tetragonal MgZn2O3 (I-4m2, tetragonal), -1.5% equibiaxial strain in (110) / PBEsol+D3 / mean atomic volume 12 A^3/atom
cubic cesium iodide (Fm-3m, cubic) / DFT-LDA / mean atomic volume 52 A^3/atom [experiment: CsI (Pm-3m): volume 47.62 Å³/atom (diffraction)]
tetragonal Cs2TeCl4I2 (I4/m, tetragonal) / r2SCAN meta-GGA / mean atomic volume 38 A^3/atom
BaAgSn3 (I4mm) / DFT (PBEsol) / mean atomic volume 28 A^3/atom
rhombohedral AgInSn (R-3m, rhombohedral) / DFT (PBEsol) / mean atomic volume 24 A^3/atom
CdS (P63mc), at 10 GPa / r2SCAN meta-GGA / mean atomic volume 22 A^3/atom [experiment: CdS (F-43m) at ambient pressure: volume 24.81 Å³/atom (diffraction)]
orthorhombic Pb2CGe (Fmm2, orthorhombic) / r2SCAN meta-GGA / mean atomic volume 28 A^3/atom
MoIr (Amm2) / DFT (PBEsol) / mean atomic volume 15 A^3/atom [experiment: MoIr (Pmma): volume 14.64 Å³/atom (diffraction)]